DFT results

1. Cs8Sm7GaGe8Se32 (P1): HSEsol D_calc 5.07 g/cc, energy relative to competing phases 19 meV/atom
2. NiAs-type platinum monobismuthide(10-10) (P6_3/mmc, #194): r2SCAN meta-GGA vacuum work function 4.2 eV
3. HfZrN (P3m1): r2SCAN meta-GGA D_calc 9.85 g/cc, energy relative to competing phases 20 meV/atom, atomization energy per atom 6.96 eV per atom, electronic density of states at the Fermi level N(EF) 0.82 per eV per atom
4. Fe8AuSe15(0 1 0) (P1, #1): r2SCAN meta-GGA surface energy σ 0.4 J/m²
5. Sc2MgHf (P-6m2, #187): a learned potential, on slabs that it relaxed and DFT didn't area-weighted surface energy of the Wulff shape (MLIP-relaxed slabs, no DFT relaxation) 1.33 J/m², percentage area of the dominant form in the equilibrium habit, from slabs optimised with a machine-learned interatomic potential and not DFT 23 %, flatness of the equilibrium crystal shape from slabs relaxed with a machine-learning potential rather than DFT 1.16, equilibrium morphology elongation (slabs optimised with an ML potential, not with DFT) 1, ECS sphericity from MLFF-relaxed slabs without DFT relaxation 0.96
6. n = 2 Ruddlesden–Popper Sr3Ti2O7, K-on-Sr substitution: the study of a defect (r2SCAN, against HSE06's band edges) energy of formation of the defect with the Fermi energy at the gap centre, in the growth limit that favours it 0.43 eV
7. beta-zirconium oxyphosphate: r2SCAN meta-GGA V/N 13 A^3/atom [observed: volume = 13.06 Å³/atom (diffraction)]
8. InSbSe (Pnma, #62): r2SCAN+rVV10 modulus of rigidity 18 GPa, modulus of elasticity in tension 45 GPa
9. KAgZrS3 (Cmcm): r2SCAN+rVV10 ΔHf -1.3 eV per atom
10. PdPt4(1 2 1) (I4/m, #87): r2SCAN meta-GGA surface energy σ 1.7 J/m²
11. La3MgAl2 (P-3m1): r2SCAN meta-GGA bulk modulus B 44 GPa
12. V5GaC2 (P6_3/mmc, #194): r2SCAN meta-GGA ΔHf -0.4 eV per atom
13. Y4C5 (Pbam, #55): r2SCAN+rVV10 crystal elongation from the Wulff construction 1.12, flatness of the crystal's equilibrium form 1.28, percentage of total facet area from the dominant form in the equilibrium morphology 36 %, average surface energy of the equilibrium crystal shape 1.40 J/m², nanoparticle formation energy (size 5 nm) -0.309 eV per atom, sphericity of the equilibrium crystal shape 0.92
14. FePtSb4 (P2_1/c, #14): r2SCAN meta-GGA magnetic moment per atom 0.0 μB/atom
15. SrB4S7 (Pmn2_1, #31): r2SCAN meta-GGA V/N 16 A^3/atom
16. bismuth metasilicate (Bi2SiO5) (Cmc2_1, #36), Sn-on-Bi substitution: the study of a defect (r2SCAN, against HSE06's band edges) energy of formation of the defect with the Fermi energy at the gap centre, in the growth limit that favours it 1.85 eV
17. Ca3Ag2Sn (Cmcm, #63): r2SCAN meta-GGA modulus of rigidity 20 GPa, modulus of elasticity in tension 50 GPa
18. ErPdAs (P6_3/mmc, #194): r2SCAN meta-GGA D_calc 9.91 g/cc, energy relative to competing phases 41 meV/atom, electronic density of states at the Fermi level N(EF) 0.22 per eV per atom
19. Bi11NiF36 (C2), (10-1) surface: DFT (PBEsol) surface energy σ 0.3 J/m²
20. γ-brass Ni2Zn11: r2SCAN meta-GGA D_calc 8.11 g/cc, energy relative to competing phases -15 meV/atom, atomization energy per atom 2.13 eV per atom, electronic density of states at the Fermi level N(EF) 0.13 per eV per atom
21. Hg8Cd3PtTe8S4 (Cm): r2SCAN+rVV10 maximum local magnetic moment 0.53 Bohr magnetons, magnetization 0.00 T, energy of the lowest non-ferromagnetic order relative to the ferromagnetic state -36 meV per magnetic atom
22. Y2GeO2(1 0 1) (I4/mmm, #139): r2SCAN meta-GGA (remark: perhaps lowered by a distortion) surface energy σ 0.6 J/m²
23. HoCuS2 (Pnma, #62): r2SCAN meta-GGA modulus of rigidity 34 GPa, modulus of elasticity in tension 88 GPa
24. YbAu3 (Pmmn): DFT (PBEsol) bulk modulus B 110 GPa